crystal; space group; case; theory; remark; result; experimental value
V2TcOs; Fm-3m; -; r2SCAN meta-GGA; -; formation energy -0.4 eV per atom; -
211 MAX phase Zr2AlC(20-21) surface; -; -; DFT-LDA; -; surface energy 2.0 J/m²; -
Ti5NbC5; C2/m; -; r2SCAN meta-GGA; -; volume 11 Å³ per atom; -
Sm2Ir2Ge; Immm; -; r2SCAN meta-GGA; 4f moments left out; magnetic moment 0.0 μB per atom; -
Y3N2; R-3m; -; the RPA on formation and cohesion (on r2SCAN's orbitals); -; "formation energy by the RPA -1.46 eV per atom; cohesive energy by the RPA 5.93 eV per atom"; -
GdNiO2; C2/m; -; HSE06 hybrid DFT; -; computed band gap 2.7 eV; -
Li2CeP2; P-3m1; -; r2SCAN meta-GGA; -; bulk modulus 58 GPa; -
Ti4Zn3Ga; Pmmm; -; r2SCAN meta-GGA; -; formation energy -0.3 eV per atom; -
NbPd5Ag2; I4/mmm; -; r2SCAN meta-GGA; -; "density 11.11 g/cm³; energy above competing phases 1 meV/atom; cohesive energy 4.35 eV/atom; states at Fermi level 0.33 per eV per atom"; -
MgCdSi2P4(1 0 1) surface; I-4; -; r2SCAN meta-GGA; -; surface energy 1.0 J/m²; -
SnBr2F2; C2/c; -; r2SCAN+rVV10; -; "density 4.34 g/cm³; energy above competing phases 132 meV/atom; cohesive energy 3.23 eV/atom"; -
TbZnGe; P63/mmc; -; r2SCAN+rVV10; 4f moments left out; magnetic moment 0.0 μB per atom; -
Co2FeGa; Fm-3m; double counting: fixed, kelvin: 600, wavelength: 633; r2SCAN+DMFT at 600 K with a fixed double counting; -; "paramagnet's gap in DMFT's optics 0.0 eV; reflectance at 633 nm by DMFT 61 %; absorption coefficient at 633 nm by DMFT 74.6 per μm; weight of the conductivity under 0.5 eV by DMFT, as a share of the bands' 55 %; solar absorptance of a metal's flat surface by DMFT 38 %; daylight transmittance of a metal's 10 nm film by DMFT 24 %"; Co2FeGa (Fm-3m): band gap = 0 eV (metallic, no gap)
AgBiO2; P21/m; scheme: MBD-FI, parts: layers; HSE06+MBD-FI (on r2SCAN+D4's structures); -; exfoliation energy in HSE06+MBD-FI 23.7 meV/Å²; -
orthorhombic Ag2CrO4; -; -; r2SCAN meta-GGA; -; magnetic moment 0.0 μB per atom; -
Rb6Co2O7; P21/c; -; r2SCAN+U; -; magnetic moment 0.0 μB per atom; -
HoCrO4Cl(0 0 1) surface; C2/m; -; band alignment in G0W0 (on r2SCAN's bands); 4f levels left out; ionisation energy by G0W0 9.24 eV; -
Ag2InGaTe2Se2; C2; -; r2SCAN+rVV10; -; "density 5.84 g/cm³; energy above competing phases 23 meV/atom; cohesive energy 3.18 eV/atom"; -
FeGaTeO6; P-31c; -; r2SCAN meta-GGA; -; "density 6.10 g/cm³; energy above competing phases 76 meV/atom; cohesive energy 4.45 eV/atom"; -
MnTa4C2S4; P2/m; -; r2SCAN+rVV10; -; "largest atomic moment 4.11 μB; magnetisation 0.00 T; size of the spin polarisation at Fermi level 0.00 %; lead of parallel spins over the best other order -20 meV per magnetic atom"; -
Ag16Al8B8TeS31; P1; -; B3LYP; -; "computed band gap with spin-orbit coupling 3.08 eV; density 4.12 g/cm³; energy above competing phases 102 meV/atom"; -
SrCrO4; P21/c; -; derived from a search for surface states (r2SCAN); may differ on a face or cut of like energy; share of the crystal's semilocal gap that the face keeps 95 %; -
ThFeCo4(10-10) surface; P-6m2; -; r2SCAN meta-GGA; -; surface energy 1.8 J/m²; -
rock-salt LaSb; -; -; GGA-PBEsol; -; formation energy -1.3 eV per atom; formation enthalpy = -261.1 kJ/mol (300 K, direct-reaction isoperibol calorimetry)
Ba2YInSe5; Cmc21; -; r2SCAN+rVV10; -; volume 30 Å³ per atom; volume = 29.37 Å³/atom (153 K, diffraction)
Ba3Sr4O7; Immm; -; r2SCANh; -; formation energy -2.8 eV per atom; -
In2Ga3As3S3(0 1 0) surface; Pmm2; -; r2SCAN+rVV10; -; surface energy 0.6 J/m²; -
Ca4PdO6; R-3c; -; DD-r2SCANH with spin-orbit coupling; -; computed band gap 4.3 eV; -
Zr5Bi; C2/m; -; r2SCAN meta-GGA; -; volume 23 Å³ per atom; -
Ti5VC3(1 0 -1) surface; C2/m; -; r2SCAN meta-GGA; -; work function 3.5 eV; -
Nb6Pd7; R-3m; -; r2SCAN meta-GGA; -; bulk modulus 201 GPa; -
BaSrTa2O7; Immm; neutral O vacancy, O-rich; r2SCAN meta-GGA; -; formation energy 5.8 eV; -